Computed values

* TiO$_2$-II: MACE-MPA-0 (machine-learned potential) V/N 10.6 Å3/atom [measured: TiO2 (P42/mnm): volume 10.38 Å³/atom (diffraction)]